When triclinic C7H6N4Se (space group P-1, triclinic) is calculated with HSE06+D3, the theoretical band gap Eg is 2.8 eV. When sigma-phase AlTa2 is calculated with r²SCAN-L, the theoretical band gap Eg is 0.0 eV. Measurements on it find a band gap of 0 eV (metallic, no gap). We ran HSE06 hybrid DFT on cubic Bi2Ca6O (space group Fm-3m, cubic) and found that its theoretical band gap Eg is 0.0 eV. When orthorhombic CN6O (space group Pnma, orthorhombic) (biaxial ε∥ = +0.75%, (001) plane) is calculated with HSE06+D3(BJ), the theoretical band gap Eg is 4.9 eV. When Na2Ba2UO2S4 (space group P-1) (+3% biaxial strain in the (001) plane) is calculated with HSE06 hybrid DFT, the theoretical band gap Eg is 2.6 eV. We ran HSE06 hybrid DFT on monoclinic Sc2Pb2O5 (space group C2/m, monoclinic) and found that its theoretical band gap Eg is 3.1 eV. When tetragonal CuNpSbO (space group P4/nmm, tetragonal) is calculated with HSE06 hybrid DFT, the theoretical band gap Eg is 0.0 eV. When tetragonal Cu2EuBaSe2F2 (space group P4mm, tetragonal) (biaxial ε∥ = -2%, (001) plane) is calculated with HSE06 hybrid DFT, the theoretical band gap Eg is 2.0 eV. When trigonal ZrIn2Cl6 (space group P-31m, trigonal) (pressurized to 1.5 GPa) is calculated with r2SCAN meta-GGA, the theoretical band gap Eg is 2.0 eV. When triclinic C12H10N2Te2 (space group P1, triclinic) is calculated with HISS, the theoretical band gap Eg is 2.7 eV. When monoclinic C18H10Cl2N2O4 (space group P2_1/c, monoclinic) (pressurized to 2 GPa) is calculated with BEEF-vdW (remark: doubtful: a label or description may not fit the structure that was computed), the theoretical band gap Eg is 0.0 eV. When rhombohedral Zr3HfY4O14 (space group R-3m, rhombohedral) (in the Y4HfTi3O14 lattice) is calculated with LAK, the theoretical band gap Eg is 3.4 eV. We ran HSE06 hybrid DFT on tetragonal PdCoTi6 (space group I4/mmm, tetragonal) and found that its theoretical band gap Eg is 0.0 eV. We ran HSE06 hybrid DFT on tetragonal Ca3BaSe4 (space group P4/mmm, tetragonal) and found that its theoretical band gap Eg is 2.9 eV. We ran vdW-DF-C09 on trigonal Bi3ScSb2Te9 (space group P3m1, trigonal) and found that its theoretical band gap Eg is 0.4 eV. When hexagonal MoW2Se6 (space group P-6m2, hexagonal) (biaxial ε∥ = -0.75%, (0001) plane) is calculated with GW (G0W0@HSE06), the theoretical band gap Eg is 1.6 eV. We ran rVV10 on monoclinic RuPbO3 (space group P2_1/m, monoclinic) (pressurized to 2 GPa) and found that its theoretical band gap Eg is 0.3 eV. We ran r2SCAN meta-GGA on Cd5HgS4Se2 (space group P3m1) and found that its theoretical band gap Eg is 0.8 eV. When In3Ga5Se5S3 (space group P3m1) (-0.75% biaxial strain in the (0001) plane) is calculated with HSE06+D3(BJ), the theoretical band gap Eg is 1.8 eV. When tetragonal AlScMgTe4 (space group I-4, tetragonal) (ε = +1% along [110], all other strain components zero) is calculated with HSE06 hybrid DFT, the theoretical band gap Eg is 2.1 eV. We ran DFT-LDA on monoclinic Pt2SnHfS8 (space group P2/m, monoclinic) (biaxial ε∥ = -1%, (001) plane) and found that its theoretical band gap Eg is 0.0 eV. We ran HSE06+D3(BJ) on monoclinic C3H6NSb (space group C2/c, monoclinic) (pressurized to 1 GPa) and found that its theoretical band gap Eg is 4.3 eV. We ran r2SCAN meta-GGA on tetragonal BiSc4Te2Se (space group I4/mmm, tetragonal) and found that its theoretical band gap Eg is 0.0 eV. When W2Ru7Co3 (space group Pm) is calculated with r2SCAN meta-GGA, the theoretical band gap Eg is 0.0 eV. We ran vdW-DF-C09 on rhombohedral Ni9YLa2 (space group R-3m, rhombohedral) and found that its theoretical band gap Eg is 0.0 eV. When monoclinic TiSeS4 (space group P2/m, monoclinic) (biaxial ε∥ = -3.6%, (100) plane) is calculated with rev-vdW-DF2, the theoretical band gap Eg is 0.5 eV. When AlIn2Ga2N5 (space group Immm) is calculated with HSE06 hybrid DFT, the theoretical band gap Eg is 2.0 eV. When hexagonal SnKAs (space group P6_3mc, hexagonal) (biaxial ε∥ = +2%, (10-10) plane) is calculated with HSE06@PBE, the theoretical band gap Eg is 0.6 eV. Experimentally, unstrained SnKAs (P63mc) has a band gap of 0.65 eV (powder, diffuse reflectance). When orthorhombic BiYBa4O8 (space group Cmmm, orthorhombic) is calculated with MVS, the theoretical band gap Eg is 2.9 eV. When triclinic C54H58Si2 (space group P-1, triclinic) is calculated with MGGAC, the theoretical band gap Eg is 0.9 eV. We ran vdW-DF-cx on hexagonal MoCrP2 (space group P-6m2, hexagonal) (P-6m2 atomic arrangement with 12% mixed pairs) and found that its theoretical band gap Eg is 0.0 eV. We ran HSE06 hybrid DFT on monoclinic SnCdCu2S3Se (space group Cc, monoclinic) and found that its theoretical band gap Eg is 0.0 eV.